Simulation summary

PBE0@PBE predicts that chalcopyrite MgSiAs2 has a theoretical largest eigenvalue gap in the neighborhood of the Fermi level of 2.362 eV and a theoretical E_LUMO − E_HOMO of 2.362 eV. When it is measured, the band gap is 1.83 eV.

LDA gives Cu substituting for Co (site 3 of 3) in Co3Pd (space group Pmm2) (16.7% Cu) a DOS within ~0.4 eV of EF of 1.048 states/eV per atom, a spin polarization ratio near the Fermi energy of -59.38 %, a cell spin magnetic moment of 8.724 μB and a maximum site-projected spin moment of 1.701 μB.

LDA gives the (11-20) surface of Pb2STe (space group R-3m) (8.7 Å film) (remark: doubtful: it includes the strain energy of another functional's geometry) a γ_surf of 0.48 J/m².

PBEsol predicts that Zr2TaC3 (space group P-3m1) has a formation enthalpy of -0.89 eV/atom.

PBEsol gives In2Al3GaAs6 (space group C2) a mean atomic volume of 24.5 Å³ per atom.

r²SCAN predicts that AuCuSn2 (space group R3) has a mean atomic volume of 20.9 Å³ per atom.

PBEsol predicts that CoNiCd2Sb8 (space group P-1) (remark: doubtful: it includes the strain energy of another functional's geometry) has a NiCdSb4–CoCdSb4 mixing energy (P21/c endmembers as reference) of 0.117 meV atom⁻¹.

WC predicts that a neutral Rh-on-Ca antisite in cubic Laves phase CaRh2 (24-atom supercell) has a DOS within ~0.4 eV of EF of 1.109 states/eV per atom.

PBEsol gives a neutral Ga-site vacancy in normal spinel CoGa2O4 (relative to the pure elements, supercell of 28 atoms) (remark: doubtful: it includes the strain energy of another functional's geometry) a defect formation enthalpy ΔHf of 4.87 eV.

optB88-vdW+U predicts that a neutral O interstitial in TaNbCo6 (space group P-6m2) (24-atom supercell) has a DOS within ~0.4 eV of EF of 0.774 states/eV per atom.

r²SCAN gives the (11-20) surface plane of SnGe (space group R-3m) (slab thickness 8.6 Å, H-passivated) an E_vac − E_CBM of 3.88 eV.

PBEsol gives a neutral Al-site vacancy in ScAlN2 (space group P-4m2) (relative to the pure elements, supercell of 32 atoms) (remark: doubtful: it includes the strain energy of another functional's geometry) a defect formation enthalpy ΔHf of 8.71 eV.

PET-OMat-S (machine-learned potential) gives TiTaO4 (space group Pmma) (remark: doubtful: it relaxed to a cell whose proportions differ from the given one's by over 8%) a shear modulus (VRH average) of 23.60 GPa, a VRH-averaged elastic modulus E of 65.34 GPa and a maximum phonon frequency at Γ (simulation cell) of 816.0 cm⁻¹.

PBE predicts that a neutral Mo vacancy in YNbMo4 (space group F-43m) (24-atom cell, from the pure elements) (remark: doubtful: it includes the strain energy of another functional's geometry) has a defect formation enthalpy ΔHf of 2.68 eV.

PET-MAD-S 1.6 (machine-learned potential) gives a 2D form of BiScInSbTe6 a formation enthalpy of -0.55 eV/atom.

r²SCAN predicts that a sheet of WSSe (space group R3m) (1 layer) (remark: doubtful) has an IP of 5.24 eV.

HSE06 gives the (010) surface plane of Ge2N2O (space group Cmc21) (slab thickness = 11.7 Å) a theoretical Eg of 3.04 eV.

PET-OMAD-S (machine-learned potential) gives TiSiC2 (space group P63mc) a formation enthalpy of -0.09 eV/atom.

PET-OMat-S (machine-learned potential) gives the (110) surface plane of Ir4ZnAlB4 (space group C2/m) (slab thickness = 5.7 Å) a γ_surf of 1.79 J/m².

PBE+D3(BJ) predicts that the (0001) surface plane of alpha-Ga2O3 (space group R-3c) (slab thickness = 6.8 Å) has an IP of 7.05 eV.

MACE-MPA-0+D3(BJ) (machine-learned potential) predicts that a neutral Se-site vacancy (site 1 of 3) in InGa3Se3S (space group P3m1) (relative to the pure elements, supercell of 32 atoms) has a defect formation enthalpy ΔHf of 1.70 eV.

PBE predicts that a S substitutional on N (next to 3 Mo and 3 Ti) in TiMo3N4 (space group P-6m2) (x_S = 25%) has a DOS within ~0.4 eV of EF of 0.445 states/eV per atom.

PBEsol predicts that the (100) surface plane of CaZrAl2Pb2 (space group I4mm) (slab thickness = 6.4 Å) (remark: doubtful) has a DOS within ~0.2 eV of EF of 0.630 states/eV per atom.

HSE06 gives a neutral Hf-on-Ti antisite (site 2 of 2) in HfTi3O8 (space group Immm) (36-atom supercell) a theoretical largest eigenvalue gap in the neighborhood of the Fermi level of 3.554 eV and a theoretical E_LUMO − E_HOMO of 3.554 eV.